First-principles data

formula; space group; case; method; remark; result; measured
HfSiC2; P3m1; ordered, space group P3m1, 12% unlike pairs; GGA-PBE; -; "density 7.228 g/cm³; mean distance to the nearest neighbour 1.996 Å; lattice constant a 3.324 Å; lattice constant c 22.14 Å"; -
ordered Si0.5Ge0.5; Amm2; -; DFT-LDA; -; volume 20.6 Å³/atom; -
Ta2C; Fd-3m; -; GGA-PBE; doubtful: the cell is unstable against strain in DFT; "elastic constant C11 184.8 GPa; elastic constant C12 271.1 GPa; elastic constant C44 34.69 GPa"; -
Ca2RuTaO6; P4/mmm; -; GGA-PBEsol; -; "density of states within about 0.2 eV of the Fermi level 0.284 states/eV per atom; spin polarisation near the Fermi level -30.16 %; largest spin moment on one atom 0.718 μB"; -
La3ScN; Pm-3m; -; MACE-MPA-0 (machine-learned potential); -; volume 27.6 Å³/atom; -
TaVN2; P4/mmm; under an applied pressure of 10 GPa; GGA-PBE; -; "density of states within about 0.2 eV of the Fermi level 0.727 states/eV per atom; mean Fermi velocity 4.905 10⁵ m/s"; -
TaMnSi; P-62m; -; GGA-PBEsol; -; volume 13.3 Å³/atom; -
β-silicon nitride; -; -; PBE0; -; computed smallest direct gap 6.653 eV; Si3N4 (γ, spinel, Fd-3m): band gap 5.05 eV (direct)
Zr3MoN4; Cmmm; under an applied pressure of 3 GPa; r²SCAN; -; density of states within about 0.2 eV of the Fermi level 0.264 states/eV per atom; -
Ga4SbAs2P; P-42m; (001) biaxial strain, ε∥ = +3%, ε⊥ = 0; GGA-PBE; -; "energy relative to the unstrained cell 16.70 meV/atom; mean in-plane stress, positive in tension 3.537 GPa"; -
CoFe; P-3m1; -0.5% biaxial strain in the (10-10) plane; GGA-PBEsol; doubtful; volume 10.2 Å³/atom; unstrained CoFe (Pm-3m): volume 11.66 Å³/atom (diffraction)
PbHgSSe; P3m1; -; GGA-PBEsol; -; formation energy -0.25 eV/atom; -
YFeO3; R-3; -; PBE+U; -; "hole mass (harmonic mean over directions) 1.177 m_e; largest spin moment on one atom 4.285 μB"; -
MnFe2Co; Pmmm; uniaxial [100] strain of -2.25%; MACE-MPA-0 (machine-learned potential); -; volume 11.6 Å³/atom; -
Au9Ag2CuIn3; P3m1; under an applied pressure of 8 GPa; rev-vdW-DF2; -; volume 18.9 Å³/atom; -
ordered GeS0.5Se0.5; Pmc2_1; -; rVV10; -; volume 23.7 Å³/atom; -
CuAu-ordered GaAlN2; P-4m2; -; HSE06@PBE; -; computed band gap 4.20 eV; -
ordered Cd0.75Zn0.25F2; Cmmm; -; GGA-PBE; -; electron effective mass 0.43 m_e; -
BaMnSb2; I4/mmm; -; r²SCAN; -; largest spin moment on one atom 4.022 μB; ordered moment 3.95 μB (for Mn, at 4 K, by neutron diffraction, on a single crystal)
ordered Hf0.5Zr0.5Cl4; P-1; (100)-plane biaxial strain: -2.4%; PBE+D3(BJ); -; "longest distance from Cl to its first shell of neighbours 2.669 Å; strain normal to the (100) plane 2.880 %"; -
W5MoN6; P-6m2; (0001)-plane biaxial strain: +0.5%; GGA-PBE; -; "density of states within about 0.4 eV of the Fermi level 0.545 states/eV per atom; energy relative to the unstrained cell 0.923 meV/atom; mean in-plane stress, positive in tension 3.199 GPa"; -
Cu3Sn; P6_3/mmc; +3% strain along [1-100], no Poisson relaxation; r²SCAN; -; "density of states within about 0.2 eV of the Fermi level 0.276 states/eV per atom; uniaxial stress, positive in tension 4.077 GPa"; -
spinel zinc indate; -; uniaxial [110] strain of -1%; GGA-PBEsol; -; "density 6.714 g/cm³; mean distance to the nearest neighbour 2.064 Å; shortest distance from O to its first shell of neighbours 2.016 Å; longest distance from O to its first shell of neighbours 2.187 Å; mean transverse strain 0.316 %"; -
TiRh; P-6m2; -; GGA-PBEsol; -; computed band gap 0.00 eV; TiRh (phase not stated): band gap 0 eV (a metal, no gap)
CdAlTlTe4; I-4; -; DFT-LDA; -; hole mass (harmonic mean over directions) 0.182 m_e; -
Sr2HfSnO6; I4/m; -; r²SCAN; -; electron effective mass 0.40 m_e; -
KCrSi3O8; P-1; -; r²SCAN; -; magnetic moment 0.23 μB/atom; -
ordered Sr0.5Ca0.5S; P4/mmm; -; GGA-PBEsol; -; "elastic constant C13 20.38 GPa; elastic constant C33 130.3 GPa; elastic constant C44 29.16 GPa; Poisson's ratio (Hill average) 0.230; longitudinal speed of sound in a polycrystal 5.749 km/s; transverse speed of sound in a polycrystal 3.406 km/s"; -
Ru2FeV; Fm-3m; -; SevenNet-l3i5 (machine-learned potential); without LO-TO splitting; highest zone-center phonon 149 cm-1; -
CaAg2GeO4; I-42m; -; DFT-LDA; -; "elastic constant C33 112.3 GPa; elastic constant C44 7.70 GPa; Poisson's ratio (Hill average) 0.454; longitudinal speed of sound in a polycrystal 4.681 km/s; transverse speed of sound in a polycrystal 1.363 km/s; elastic Debye temperature 189.1 K"; -
Pt8Bi2Te; P4/mmm; -; GGA-PBEsol; -; formation energy -0.03 eV/atom; -
Mn2ZrTiO6; R3; (0001) biaxial strain, ε∥ = +1.5%, ε⊥ = 0; LAK; -; computed band gap 1.91 eV; -